Calculated properties

[PBEsol] L12 MnPt3 (Pm-3m, #221): mean atomic volume = 14.6 Å³/atom; vs expt.: volume 14.80 Å³/atom (diffraction)
[PBE+U] Sr2NiTaO6 (Fm-3m, #225): net spin moment = 0.10 μ_B/atom
[PBE0] cubic barium stannate (Pm-3m, #221), Pmmm prior to relaxation: calculated E_g^dir = 3.698 eV, relative total energy (Pm-3m phase taken as zero) = 0.00 meV per atom; vs expt.: smallest direct gap 3.1 eV (cubic perovskite, single crystal, optical transmission)
[PBE] ordered MoS1.5Se0.5 (P3m1, #156), ε = -3% along [0001], all other strain components zero: calculated E_gap = 0.50 eV; vs expt.: MoS1.5Se0.5 (alloy, P63/mmc): optical gap 1.79 eV (1 layer, photoluminescence)
[LDA] RbLiO (P63/mmc): ρ_calc = 4.217 g/cm³, mean nearest-neighbour distance = 2.275 angstrom, unit-cell parameter a = 3.404 angstrom, lattice constant c = 8.509 angstrom, ⟨d⟩ from the Rb site to its 12 NNs = 2.896 angstrom
[PET-OMat-S (machine-learned potential)] Ag5NBr2 (R-3m, #166): E_form = 0.26 eV/atom
[PBEsol] CsErSe4 (P4/nbm, #125), uniaxial strain ε = -0.8% along [001] (remark: not the ground state): unit-cell parameter a = 6.143 angstrom, lattice constant c = 8.917 angstrom, ρ_calc = 6.081 g/cm³, mean nearest-neighbour distance = 2.695 angstrom, minimum first-shell distance around Er = 2.937 angstrom, longest Er bond length in the first coordination shell = 2.937 angstrom
[WC] RuCoSi2 (P4/mmm), +3% biaxial strain in the (001) plane: calculated E_gap = 0.00 eV
[MACE-MPA-0 (machine-learned potential)] CoCu (Pmm2, #25): mean atomic volume = 11.4 Å³/atom
[GFN1-xTB (tight binding)] zinc-blende GaN (F-43m): modulus of rigidity (Hill average) = 54.47 GPa, aggregate Young's modulus Y (VRH) = 137.7 GPa, c11 = 147.4 GPa, c12 = 72.32 GPa, c44 = 69.88 GPa, VRH Poisson's ratio = 0.264; vs expt.: C11 285 GPa (4.7 K, picosecond acoustics); GaN (F-43m): Young's modulus 293 GPa (film, Berkovich nanoindentation), C12 149 GPa (film, 515 nm, 295 K, surface Brillouin scattering), C44 157.7 GPa (film, 515 nm, 295 K, surface Brillouin scattering); GaN (P63mc): shear modulus 120 GPa (isotropic average), Poisson's ratio 0.255 (isotropic average of measured elastic constants)
[PET-OMAD-S (machine-learned potential)] CuO (cupric oxide) (P42/mnm, #136): lowest zone-centre optic mode frequency (negative when imaginary) = 35.38 1/cm
[PBE] SnSi5Ge6 (Cm), +1.2% uniaxial strain along [100]: longest Sn bond length in the first coordination shell = 2.660 angstrom, average lateral strain = -0.191 %